Simulation summary

Zn₃P₂S₈ (#118) was studied in HSEsol, where its volume per atom equals 20.9 Å3/atom. In the lab, it shows a volume of 21.31 Å³/atom (diffraction).